crystal; space group; case; method; remark; result; experiment
ordered ScGa₀.₅Al₀.₅; Cmcm; -; r²SCAN; the magnetic order is undecided; "largest site-resolved magnetic moment 0.08 μB; magnetisation μ0M 0.04 T; magnitude of the spin polarisation P at the Fermi energy 29 %; E(lowest non-FM order) − E(FM) 1 meV per magnetic atom"; -
Hf3Co2Si3; Cmcm; -; GGA-PBE; -; atomic volume 15.2 Å³ per atom; -
Th₂Pd; I4/mcm; -; r²SCAN; -; ΔEf -0.51 eV per atom; -
BaRuOsO₆; P2/m; -; r²SCAN; -; atomic volume 15.1 Å³ per atom; -
TiHg; P4/nmm; -; r²SCAN; -; atomic volume 19.0 Å³ per atom; TiHg (P4/mmm): volume 18.29 Å³/atom (diffraction)
PCl₄; Cm; -; r²SCAN+D4; -; "volumetric mass density 2.06 g/cm³; decomposition energy (negative if stable) 68 meV per atom"; -
LiSbO₃; R3̄; -; r²SCAN; -; ΔEf -1.82 eV per atom; -
Zr₂CH; Fd3̄m; -; GGA-PBE; -; atomic volume 12.8 Å³ per atom; -
SrV2O4; C2/m; -; GGA-PBE; -; "volumetric mass density 4.72 g/cm³; decomposition energy (negative if stable) 126 meV per atom; crystal binding energy relative to isolated atoms 5.96 eV per atom"; -
Rb₂NaTlF₆; Fm3̄m; -; r²SCAN0; -; calculated band gap 7.04 eV; -
InOBr; Pmmn; -; GGA-PBE; -; magnetic moment per atom 0.00 μB per atom; -
NaLi₂AlH₆; P3̄; -; GGA-PBEsol; -; ΔEf -0.26 eV per atom; -
Heusler Fe₂MnSi; -; -; r²SCAN; -; F₂ mass uptake (step 1) 4.9 %; -
K₂BaTa₂O₇; I4/mmm; -; r²SCAN; -; "volumetric mass density 6.48 g/cm³; decomposition energy (negative if stable) -33 meV per atom; crystal binding energy relative to isolated atoms 6.29 eV per atom"; -
K3Sc3Zr2O10; Cmcm; -; r²SCAN+rVV10; -; atomic volume 15.3 Å³ per atom; -
BaOs2O6; P-31m; -; r²SCAN; -; "volumetric mass density 7.42 g/cm³; decomposition energy (negative if stable) 32 meV per atom; crystal binding energy relative to isolated atoms 5.59 eV per atom"; -
Ba3FeO5; I4/mcm; -; r²SCAN; -; magnetic moment per atom 0.00 μB per atom; -
Cs₃Gd₂O₅; Pm; -; r²SCAN; -; "volumetric mass density 6.53 g/cm³; decomposition energy (negative if stable) 37 meV per atom; crystal binding energy relative to isolated atoms 4.87 eV per atom"; -
CsSrF₃; P4/mbm; -; r²SCAN; -; atomic volume 21.5 Å³ per atom; -
Cs₂PdBr₂Cl₃; I4/mmm; -; HSEsol; -; atomic volume 33.9 Å³ per atom; -
Y₂O₃; R3̄c; compare: structure; GGA-PBE; -; "DFT-PBE atomic volume 14.78 Å³ per atom; PBE formation energy -3.525 eV per atom"; Y2O3 (Ia-3): volume 14.91 Å³/atom (diffraction), formation enthalpy -440 kcal/mol (298 K)
NaIO₄; P2₁/c; species: O2, start: crystal; r²SCAN; the crystal is unstable; mean ΔE for complete O₂ loss 0.56 eV per molecule; -
ZrOTe; P4/nmm; -; HSE; -; calculated smallest direct gap 1.50 eV; -
NaLi₂AlF₆; I4₁/acd; -; r²SCAN; -; "volumetric mass density 2.75 g/cm³; decomposition energy (negative if stable) 19 meV per atom; crystal binding energy relative to isolated atoms 4.75 eV per atom"; -